Calculated properties

r²SCAN predicts that tungsten rhenium ruthenium boride (WRe₃Ru₂B₉) (space group P6₃mc) has a V/N of 9.6 Å³/atom.

a learned potential, on a structure that the potential relaxed and DFT didn't gives SrN2H6Te (space group Fddd) a volume of the MLFF-optimized structure without DFT optimization of 14.70 Å³/atom, a ΔEf with both energy and relaxation from an ML potential instead of DFT of -0.611 eV atom⁻¹ and an energy relative to competing phases from a machine-learning potential, on a geometry optimized with the potential but not with DFT of 40 meV atom⁻¹.

r²SCAN gives LiGd₃W₃SiO₁₆ (space group P4̄) (remark: without LO-TO splitting) a highest-frequency Γ mode without LO–TO splitting of 943 cm-1.

r²SCAN predicts that the (121) TiTa₂O₄N₂ surface (space group P1̄) has a VBM depth below vacuum of 6.72 eV.

r²SCAN gives beryllium vanadium oxide (Be₃V₂O₈) (space group P4̄) a shear modulus G of 50 GPa and a Young's modulus of elasticity of 125 GPa.

HSE predicts that Y₂Sb₂B₃N₃Te₆ (space group P3) has a calculated smallest direct band-gap energy Eg,dir of 0.71 eV.

DD-r2SCANH with spin-orbit coupling predicts that LaBe₂B₂O₆F (space group Pmn2₁) has an Eg^dir − Eg (DD-r2SCANH) of 0.32 eV.

Ziman's formula (on r2SCAN's electron-phonon coupling, with PBEsol's spin-orbit correction) gives platinum zinc silicide (Pt₄ZnSi₃) (space group Pm) (spin-orbit: if heavy) a r2SCAN phonon-limited temperature coefficient of resistivity α at 300 K with any correction for spin-orbit coupling of 0.354 % per K.

r2SCAN's bands fitted to HSE06's (with spin-orbit coupling) gives barium tin telluride (Ba₃SnTe₄) (space group Pmm2) (temperature: 600, bands: hse06, doping: 21) a signed HSE06+SOC energy gap of the underlying bands (negative = overlap) of 2.11 eV.

r²SCAN gives Ca4Ta2O9 (space group P-3c1) an enthalpy of formation of -3.33 eV atom⁻¹.

optB86b-vdW gives pilsenite (Bi₄Te₃) an enthalpy of formation of -0.17 eV atom⁻¹.

r²SCAN gives copper selenide (CuSe) (space group P3̄m1) an enthalpy of formation of -0.20 eV atom⁻¹. When CuSe (P63/mmc) is measured, the formation enthalpy is -39.5 kJ/mol (298 K).

HSE gives cesium vanadium selenide (Cs₂VSe₃) (space group Cmcm) a calculated smallest direct band-gap energy Eg,dir of 1.44 eV and a calculated band gap including spin-orbit coupling of 1.39 eV.

r2SCAN+rVV10 gives AsSe (space group P2₁/c) a calculated bandgap of 0.75 eV. Measurements on AsSe (amorphous) find an optical gap of 2.0 eV (approximate).

r²SCAN gives LiNi2Si (space group Fm-3m) (spin-orbit: if heavy) a r2SCAN resistivity of a square wire of width 8 nm at 300 K, including any spin-orbit correction of 15.3 μΩ-cm.

r²SCAN predicts that copper vanadium oxide (CuV₃O₈) (space group P1̄) has a V/N of 12.6 Å³/atom.

r2SCAN+rVV10 gives Rb₂In₂TeS₃ (space group C2/c) a shear modulus G of 9 GPa and a Young's modulus of elasticity of 24 GPa.

r2SCAN+U gives γ-Ti₃O₅ an enthalpy of formation of -3.21 eV atom⁻¹. Experimentally, Ti3O5 (C2/m) has a formation enthalpy of -2459 kJ/mol (298 K, Kubaschewski thermochemical tables).

r²SCAN predicts that MgZn2Sb3 (space group P21/c) has an enthalpy of formation of -0.16 eV atom⁻¹.

Boltzmann equation in PET-MAD, on a structure that the potential relaxed and DFT didn't gives zinc gallium oxide (ZnGa₂O₄) (space group Fd3̄m) (temperature: 300) a mean lattice thermal conductivity κL at 300 K (BTE, machine learning potential) of 21.06 W m⁻¹ K⁻¹, a lattice thermal conductivity along the most conductive direction at 300 K from the Boltzmann transport equation with a machine-learned potential of 21.06 W m⁻¹ K⁻¹, a lattice thermal conductivity along the least conductive direction at 300 K (BTE, machine-learned potential) of 21.06 W m⁻¹ K⁻¹, a ratio of maximum to minimum directional lattice thermal conductivity at 300 K from the Boltzmann transport equation with a machine learning interatomic potential of 1.00, a directionally averaged lattice thermal conductivity κL of the isotopically pure crystal at 300 K from the phonon BTE with an ML potential of 21.51 W m⁻¹ K⁻¹ and an average phonon broadening relative to mode frequency at 300 K from the BTE with a machine-learning force field of 1.61 %. In the lab, ZnGa2O4 (Fd-3m) shows a thermal conductivity of 22.9 W/(m K) (single crystal, 295 K, 2-omega method).

HSE06 with spin-orbit coupling where it matters predicts that NaZnP (space group P4/nmm) has an electron effective mass of 0.28 m0.

r²SCAN predicts that magnesium zirconium oxide (Mg₂Zr₅O₁₂) (space group P1̄) has an enthalpy of formation of -3.55 eV atom⁻¹.

r2SCAN+D4 predicts that Ta2C (space group R-3m) has an enthalpy of formation of -0.53 eV atom⁻¹. In the lab, Ta2C (P-3m1) shows a formation enthalpy of -197.5 kJ/mol (298 K).

r²SCAN gives Co3RhSn3Ge3Te6 (space group R3) a bulk elastic modulus of 85 GPa.